First-principles data

Sb3GaSe4Te2, sheet | GGA-PBE | lowest optical phonon at the zone centre (negative if imaginary) 23.11 cm⁻¹
MnTe (P63/mmc), +3% biaxial strain in the (11-20) plane, other dimensions held | WC | magnetic moment 0.00 μB/atom
ZnO (F-43m), -0.5% biaxial strain in the (111) plane | PET-OMat-S (machine-learned potential) | volume 12.3 Å³/atom [measured: unstrained ZnO (P63mc): volume = 11.90 Å³/atom (298 K, diffraction)]
AlTaO4 (P-4m2), at 4.5 GPa | GGA-PBE | theoretical smallest direct gap 3.123 eV
monoclinic Cd<sub>3</sub>S<sub>2</sub>Se (Cm), ε<sub>biax</sub> = -0.75% in the (100) plane | MACE-MPA-0 (machine-learned potential) | energy relative to the unstrained cell 0.545 meV/atom | mean in-plane stress, positive in tension -0.424 GPa
post-perovskite Ga<sub>2</sub>O<sub>3</sub> | GGA-PBEsol | volume 9.3 Å³/atom [measured: Ga2O3 (C2/m): volume = 10.44 Å³/atom (273 K, diffraction)]
tetragonal BeTeO<sub>4</sub> (I-4) | GGA-PBEsol | lowest optical phonon at the zone centre (negative if imaginary) 150.6 cm⁻¹ | mean electronic relative permittivity 3.127 | long-wavelength refractive index (mean over directions) 1.768 | birefringence (extraordinary less ordinary index) 0.054
cubic Nb<sub>3</sub>WC<sub>4</sub> (Pm-3m) | GGA-PBEsol (remark: doubtful) | density of states within about 0.2 eV of the Fermi level 0.383 states/eV per atom
cubic MgIr<sub>2</sub>Al (Fm-3m) | r²SCAN | density 13.01 g/cm³ | mean distance to the nearest neighbour 2.623 Å | lattice constant a 6.059 Å | mean distance from the Al site to its 8 nearest neighbours 2.623 Å
HfNiSi (F-43m), -2.25% biaxial strain in the (001) plane | GGA-PBE (remark: without LO-TO splitting) | highest zone-center phonon 326 cm-1
CdZn5S6 (Cm), +0.8% biaxial strain in the (100) plane | GGA-PBE | volume 21.3 Å³/atom
monoclinic K<sub>2</sub>PbSiTe<sub>4</sub> (C2/m) | GGA-PBE | shortest distance from Te to its first shell of neighbours 2.783 Å | longest distance from Te to its first shell of neighbours 2.838 Å
tetragonal NaCuSe (P4/nmm) | GGA-PBEsol | bulk modulus 46 GPa
trigonal PbV<sub>5</sub>Ge<sub>6</sub> (P3m1), in the PbSi<sub>5</sub>Ge<sub>6</sub> lattice | GGA-PBE (remark: doubtful) | mean distance to the nearest neighbour 2.499 Å | mean distance from the V site to its 4 nearest neighbours 2.525 Å
Sc2O3 (R-3c) | MACE-MPA-0 (machine-learned potential) | volume 12.0 Å³/atom [measured: Sc2O3 (Ia-3): volume = 11.96 Å³/atom (diffraction)]
trigonal TaWMo<sub>2</sub>N<sub>4</sub> (P3m1) | r²SCAN | density of states within about 0.4 eV of the Fermi level 0.393 states/eV per atom
Al2AsSb (R3m) | GGA-PBE | volume 26.8 Å³/atom
orthorhombic ordered Ta<sub>0.5</sub>Nb<sub>0.5</sub>MoS<sub>4</sub> (Imm2), ε<sub>biax</sub> = +1% in the (010) plane | rev-vdW-DF2 (remark: doubtful) | density of states within about 0.4 eV of the Fermi level 0.348 states/eV per atom
orthorhombic SrTiO<sub>3</sub> (Imma) | GGA-PBEsol | electron effective mass 0.58 m_e [measured: SrTiO3 (Pm-3m): electron mass = 1.5 mₑ (a cyclotron mass, at a low temperature, by quantum oscillations, on electron-doped single crystals)]
hexagonal Ba<sub>3</sub>N (P6<sub>3</sub>/mcm), uniaxially strained by +1% along [0001] | GGA-PBE | density of states within about 0.2 eV of the Fermi level 0.782 states/eV per atom | energy relative to the unstrained cell 0.638 meV/atom | uniaxial stress, positive in tension 0.493 GPa
TiSiTe, two-dimensional (2D) nanosheet | GGA-PBEsol | density of states within about 0.2 eV of the Fermi level 0.406 states/eV per atom
GaAs (P63/mmc) | rVV10 | density 4.290 g/cm³ | mean distance to the nearest neighbour 2.385 Å | lattice constant a 4.131 Å | lattice constant c 7.578 Å | mean distance from the As site to its 3 nearest neighbours 2.385 Å [measured: GaAs (F-43m): density = 5.318 g/cm³ (298 K)]
TlSe-type InGaSe2 (I4/mcm), +1.5% biaxial strain in the (110) plane | mBJ | theoretical band gap 0.32 eV
SnPtS<sub>4</sub>, two-dimensional (2D) nanosheet | GGA-PBEsol | mean in-plane Young's modulus of the sheet 79.72 N/m
rhombohedral SbI<sub>3</sub> (R-3) | PBE+D3(BJ) | static dielectric constant 16.1 [measured: static permittivity = 9.1 (293 K, at 375 MHz)]
CdSnP2 (R3m), -0.8% uniaxial strain along [1-100] | PBE+D3(BJ) | density of states within about 0.2 eV of the Fermi level 0.124 states/eV per atom
monoclinic ordered WSe<sub>1.75</sub>Te<sub>0.25</sub> (Cm), ε<sub>biax</sub> = +1.2% in the (100) plane | PBE+D3(BJ) (remark: doubtful) | electron effective mass 0.48 m_e
Hf3NbO8 (P-4m2), +1% biaxial strain in the (001) plane | PET-OMat-S (machine-learned potential) | volume 11.4 Å³/atom
B2 RuGa (Pm-3m) | GGA-PBE | volume 13.9 Å³/atom [measured: volume = 13.64 Å³/atom (diffraction)]
wurtzite BeS (P6<sub>3</sub>mc) | GGA-PBEsol | formation energy -1.09 eV/atom [measured: BeS (F-43m): formation enthalpy = -233 kJ/mol (298 K, thermochemical tables)]
trigonal NiAl<sub>2</sub> (P-3m1), ε<sub>biax</sub> = +0.5% in the (0001) plane | GGA-PBEsol | volume 13.6 Å³/atom
tetragonal BaBiO<sub>2</sub>Br (I4mm), uniaxially strained by +1% along [110] | PBEsol+D3(BJ) | energy relative to the unstrained cell 0.742 meV/atom | uniaxial stress, positive in tension 1.103 GPa